DFT results

chalcopyrite zinc tin diarsenide | r²SCAN with independent particles and r²SCAN's gap, where absorption reaches 1 per μm | E(α = 1 μm⁻¹) 0.50 eV
Sn$_6$NiLu$_2$ in Cmmm | r²SCAN+rVV10 | theoretical E$_{gap}$ 0.0 eV
FeRh2S4 in Fd-3m | DFT (r2SCAN) | crystal density 5.38 g cm⁻³ | cohesive energy (E$_{coh}$) 4.50 eV per atom
Rh$_2$SrSb$_2$ in I4/mmm | DFT-PBEsol | formation energy per atom -0.7 eV per atom
PbFCl-type lanthanum oxide chloride | DFT (r2SCAN) | average volume per atom 20 Å^3/atom; vs experiment: volume 19.46 Å³/atom (diffraction)
ordered MgSe$_{0.5}$S$_{0.5}$ in P$\bar{4}$m2 | hybrid DFT (HSE06) | theoretical E$_g$^dir 3.83 eV
ScS$_2$CN in Pmmn | r²SCAN+rVV10 | formation energy per atom -0.9 eV per atom
Bi$_3$Sr in Pm$\bar{3}$m | DFT (r2SCAN) | total solar absorptance of a smooth, flat surface 23 % | localised surface plasmon Q factor (−ε$_1$/ε$_2$) for 633 nm light 1.30 | reflectivity R(λ = 633 nm) 78 % | light transmittance τ$_v$ of a layer of thickness 10 nm under daylight illumination 24 %
Re$_2$O$_{13}$S$_2$ in Pbcm | r²SCAN+rVV10 | crystal density 5.02 g cm⁻³ | energy relative to competing phases -57 meV per atom | cohesive energy (E$_{coh}$) 4.96 eV per atom
AgCdN$_3$O$_6$ in R3 | DFT (r2SCAN) | formation energy per atom -0.3 eV per atom
MoHf$_2$Ge$_2$ in P4/mbm | DFT (r2SCAN) | formation energy per atom -0.7 eV per atom
GaLaBaO$_4$ in I4mm | DFT (r2SCAN) (remark: without LO-TO splitting) | ω$_{max}$(Γ) 583 cm⁻¹
Ni3Si in Pm-3m | DFT (r2SCAN) | r2SCAN resistivity of a square wire of width 8 nm at 300 K 61.6 μΩ cm
Cu$_2$BaNaAs$_2$ in P$\bar{3}$m1 | r²SCAN+rVV10 | crystal density 5.50 g cm⁻³ | energy relative to competing phases 44 meV per atom | cohesive energy (E$_{coh}$) 3.55 eV per atom | electronic density of states at the Fermi level N(E$_F$) 0.29 per eV per atom
HB$_4$O$_5$F$_3$ in P1 | DFT (r2SCAN) | formation energy per atom -2.5 eV per atom
KMg2Cd2As3 in P-4m2 | DFT (r2SCAN) | average volume per atom 26 Å^3/atom